Computed values

## Ca4Ni4Ga (C2/m)
HSE06 results
calculated band gap: 0.0 eV

## L10 MnPt, (100) biaxial strain, ε = +2%
HSE03 results
calculated band gap: 0.0 eV
measured: unstrained MnPt (P4/mmm): band gap = 0 eV (metallic, no gap)

## Br (P21/c, #14)
GW (G0W0@HSE06) results
calculated band gap: 3.0 eV

## PtS8SnTi2 (P3m1, #156), (0001) biaxial strain, ε = -0.8%
GW (G0W0@HSE06) results
calculated band gap: 1.1 eV

## Pt2S5SeTi (P3m1, #156), +2% biaxial strain in (0001), no Poisson relaxation
LDA results
remark: doubtful: the gap is so narrow that the bands may be crossed or inverted
calculated band gap: 0.1 eV

## Mg4SSe2Te (C222), P-4m2 order
DD-r2SCANH results
calculated band gap: 3.6 eV

## Cu4Si (I4/m, #87), +0.5% strain applied along the [110] axis
rVV10 results
calculated band gap: 0.0 eV

## AlCCoFe2 (P4/mmm, #123)
r2SCAN results
calculated band gap: 0.0 eV

## O3PbZn (R32, #155), R32 ordering, 57% unlike pairs
PBEsol results
calculated band gap: 0.0 eV

## BaLaS2F (P4/nmm)
HSE06 results
calculated band gap: 1.3 eV

## Lu2Pd6Sc3Y (Immm, #71), -1% strain applied along the [001] axis
PBEsol results
calculated band gap: 0.0 eV

## CdPb3Se4 (Amm2, #38), under 4 GPa pressure
LDA (VWN) results
remark: doubtful: the gap is so narrow that the bands may be crossed or inverted
calculated band gap: 0.1 eV

## LaMnSbO6 (P312), at 3 GPa
HISS results
calculated band gap: 4.9 eV

## CaGa2YZn2 (P-3m1, #164), (0001) biaxial strain, ε = -1%
r2SCAN-L results
calculated band gap: 0.0 eV

## C8H9NSe (P-1)
rVV10 results
calculated band gap: 1.9 eV

## ordered Sr1.5Ca1.5Pb5 (C2, #5), using the Sr3Ca3Sn10 cell parameters
PBEsol results
calculated band gap: 0.0 eV

## Co4GePd4Si3 (Pm, #6)
PBEsol results
calculated band gap: 0.0 eV

## Ge3In4PbTe4 (Pm, #6), +2.25% biaxial strain in (001), no Poisson relaxation
HSE03 results
calculated band gap: 0.0 eV

## O1-NiO2 (P-3m1), +1.12% shear strain between [11-20] and [1-100]
TM results
calculated band gap: 1.2 eV

## Ga2Te5 (I4/m, #87), +2% strain applied along the [100] axis
evGW0@r2SCAN results
calculated band gap: 1.9 eV
measured: Ga2Te5 (I4/m): smallest direct gap = 1.36 eV (film, optical absorption corrected for scattering)

## Ag2GeNiSe4 (I-4, #82), NM calculation
HSE06 results
calculated band gap: 0.0 eV

## Ge2Mo3Si4 (C2, #5)
PBEsol results
calculated band gap: 0.0 eV

## Pt2Ta3TiW2 (I4mm, #107)
LDA results
calculated band gap: 0.0 eV

## GaLiPtTi (F-43m, #216)
LDA (VWN) results
calculated band gap: 1.1 eV

## C7H9NO2S (P1, #1), under 3 GPa pressure
rev-vdW-DF2 results
calculated band gap: 3.9 eV

## CaGa4O7 (C2/c, #15), +2.4% strain applied along the [100] axis
HSE06 results
calculated band gap: 4.5 eV

## CoF6K2 (Fm-3m, #225)
HSE06 results
calculated band gap: 2.3 eV

## PtNiF2 (R-3m)
PBEsol+DMFT results
calculated band gap: 0.0 eV

## Bi4SiTe7 (P-3m1, #164), (0001) biaxial strain, ε = -0.75%
HSE06 results
calculated band gap: 1.0 eV

## NbO4Rb3 (I-42m, #121)
DD-r2SCANH results
calculated band gap: 6.7 eV

## MnCr2GeSe6 (R3)
r2SCAN results
calculated band gap: 0.0 eV

## HgSSeZn (P3m1, #156), (10-10) biaxial strain, ε = -4.5%
evGW0@r2SCAN results
calculated band gap: 1.1 eV